* calcium copper phosphide CaCuP [P6_3/mmc]: DFT (r2SCAN) unit cell dimension a 4.011 angstrom, lattice parameter c 7.892 angstrom, volumetric mass density 4.066 g/cm3, mean nearest-neighbor separation 2.558 angstrom, minimum first-shell coordination distance d_min of Ca 3.042 angstrom, maximum first-shell Ca–neighbour separation r_max 3.042 angstrom; vs observed: a = 4.06, c = 7.811 Å (powder XRD)